Calculated properties

| Compound | Symmetry | System | experiment | Theory | Result |
|---|---|---|---|---|---|
| Sr2Bi2O2Se3 | C2/m | -1.5% biaxial strain in the (001) plane | unstrained Sr2Bi2O2Se3 (P21/c): volume = 24.33 Å³/atom (295 K, diffraction) | r2SCAN meta-GGA | V/N 24.3 Å3/atom |
| HfNb2CrC4 | C2/m, no. 12 | - | - | r2SCAN meta-GGA | magnetic moment per atom 0.29 Bohr magnetons per atom |
| LN (LiNbO3) | R-3c, no. 167 | cell parameters taken from LiUO3 | unstrained LiNbO3 (R3c): Young's modulus = 170 GPa; unstrained LiNbO3 (trigonal, R3c): shear modulus = 66.2 GPa (single crystal, 293 K, Hill average of single-crystal constants, adiabatic, resonance) | SevenNet-l3i5 (machine-learned potential) | Hill-averaged shear modulus GH 71.67 GPa; Young's modulus E in the Hill approximation 154.8 GPa; elastic tensor component C11 125.0 GPa; elastic tensor component C12 -5.14 GPa; elastic tensor component C13 38.06 GPa; elastic tensor component C33 198.4 GPa |
| wolframite-type nickel molybdate | - | external pressure of 10 GPa | - | GGA-PBEsol | V/N 9.7 Å3/atom |
| Nd2MnIr2 | C2/m, no. 12 | - | - | GGA-PBEsol | magnetic moment per atom 1.32 Bohr magnetons per atom |
| Na4CuP2 | R-3m, no. 166 | - | - | GGA-PBEsol | formation energy from the elements -0.25 eV atom⁻¹ |
| 1T''-vanadium ditelluride | - | - | - | HSE06+D3(BJ) | theoretical band gap 0.00 eV |
| MoSSe | P3m1, no. 156 | - | - | rev-vdW-DF2 | V/N 19.1 Å3/atom |